Simulation summary

We ran GGA-PBEsol on a W substitutional on Ta in TaNbRu$_2$ (space group P4/mmm, tetragonal) (1-in-8 replacement) and found that its cell parameter a is 3.016 Å, its c-axis length is 6.825 Å, its mean dopant-site bond length (CN = 8) is 2.642 Å and its relative change in volume per atom is -0.235 %.
When undoped MgF2 (P42/mnm) is measured, the band gap is 12.4 eV (reflectance). We ran GGA-PBE on a neutral missing F atom in sellaite (MgF$_2$) (24-atom supercell) and found that its calculated width of the largest electronic gap close to E$_F$ is 4.752 eV and its calculated ε(lowest unoccupied) − ε(highest occupied) is 0.521 eV.
We ran DFT-LDA on a neutral missing S atom (site 5 of 5) in W$_3$MoS$_5$Se$_3$ (space group Cm, monoclinic) (24-atom supercell) and found that its calculated width of the largest electronic gap close to E$_F$ is 0.204 eV and its calculated ε(lowest unoccupied) − ε(highest occupied) is 0.204 eV.
We ran AM05 on C substituting for B in CrB (space group Cmcm) (1 in 12) and found that its N(E) within ~0.4 eV of E$_F$ is 0.694 states/eV per atom.
Experiment gives AlN (F-43m) a smallest direct gap of 5.93 eV (film, spectroscopic ellipsometry). When a layered hexagonal AlN(0001) slab (18.8 Å slab) is calculated with GGA-PBEsol, the calculated minimum direct band gap is 3.112 eV.
When the (100) surface of Sn (I41/amd) is measured, the work function is 4.4 eV ((100) face). When a beta-Sn(100) slab (8.9 Å slab) is calculated with GGA-PBE, the electron work function is 4.21 eV.
When a neutral missing N atom in MoN (space group P6$_3$/mmc, hexagonal) (32-atom supercell, N-rich conditions) is calculated with PET-OMat-S (machine-learned potential), the formation energy E$_f$ is 1.21 eV.
When a CdZnTe$_2$(11$\bar{2}$0) slab (space group R3m, rhombohedral) (4.4 Å slab) is calculated with PBEsol+D3(BJ), the EA is 2.95 eV.
We ran PW91 on zinc blende CoN (remark: doubtful: it includes the strain energy of another functional's geometry) and found that its formation energy per atom is 0.03 eV per atom.
Measurements on Ti (P63/mmc) find a vacancy formation energy of 1.27 eV. We ran MEAM (force field) on a neutral monovacancy in hcp Ti (36 atoms per supercell, pure elements as reference) and found that its formation energy E$_f$ is 1.82 eV.
When ZrTe$_2$ (space group P$\bar{3}$m1, trigonal) is calculated with DFT-LDA, the N(E) within ~0.4 eV of E$_F$ is 0.367 states/eV per atom.
We ran GGA-PBEsol on a Mg$_2$CdZn$_3$O$_6$(10$\bar{1}$0) slab (space group P31m, trigonal) (5.0 Å slab) and found that its surface energy γ is 1.21 J m-2.
When SnSi$_6$C$_7$ (space group R3m, rhombohedral) is calculated with PET-OMat-S (machine-learned potential), the c$_{44}$ is 122.9 GPa.
We ran PW91 on HgZnSSe (space group P3m1) (remark: doubtful: it includes the strain energy of another functional's geometry) and found that its formation energy per atom is -0.40 eV per atom.
When a neutral missing Cd atom (next to 4 S) in HgCd$_3$S$_3$Se (space group P3m1, trigonal) (32-atom supercell) is calculated with DFT-LDA (remark: doubtful: the moment doesn't fit the electron count, so bands are partly filled on this k-mesh), the calculated width of the largest electronic gap close to E$_F$ is 0.379 eV and the calculated ε(lowest unoccupied) − ε(highest occupied) is 0.000 eV.
We ran SevenNet-l3i5 (machine-learned potential) on a Ge substitutional on As (next to 1 Al and 3 In) in In$_3$Al$_4$P$_5$As$_2$ (space group P1, triclinic) (1-in-4 replacement) and found that its substitutional energy is 0.90 eV.
When Ba$_2$GeSi (space group Amm2, orthorhombic) is calculated with GGA-PBE, the N(E) within ~0.4 eV of E$_F$ is 0.387 states/eV per atom.
We ran HSE on MgZnO$_2$ (space group P4/mmm, tetragonal) (remark: doubtful: it includes the strain energy of another functional's geometry) and found that its ΔH$_{mix}$ relative to MgO (Fm$\bar{3}$m) and ZnO (Fm$\bar{3}$m) is -3.039 meV atom⁻¹.
Measurements on HfRu (Pm-3m) find a volume of 16.90 Å³/atom (diffraction). When B2 HfRu (space group Pm$\bar{3}$m, cubic) is calculated with GGA-PBEsol, the cell volume per atom is 16.4 Å³ per atom.
When BiSbSe2Te (space group R3m) is calculated with PBEsol+D3, the electron effective mass m* is 0.12 mₑ.
When WSSe (space group Imm2, orthorhombic) is calculated with PET-OMAD-S+D3(BJ) (machine-learned potential), the cell volume per atom is 17.8 Å³ per atom.
When Al$_4$Sb$_3$N (space group P$\bar{4}$3m, cubic) is calculated with GGA-PBEsol, the calculated band gap is 0.00 eV.
When a B substitutional on C (site 1 of 3) in Hf$_3$Nb$_3$C$_5$ (space group Cm, monoclinic) (6.67% B doping) is calculated with GGA-PBE, the cell parameter a is 5.610 Å, the unit cell dimension b is 9.685 Å, the c-axis length is 5.603 Å, the mean dopant-site bond length (CN = 6) is 2.295 Å and the relative change in volume per atom is 0.544 %.
When PdFe$_3$ (space group Fm$\bar{3}$m, cubic) is calculated with rVV10, the N(E) within ~0.2 eV of E$_F$ is 1.032 states/eV per atom, the average Fermi velocity is 2.346 10⁵ m/s, the DOS spin polarization near E$_F$ is -69.54 % and the maximum site-projected spin moment is 2.799 μB.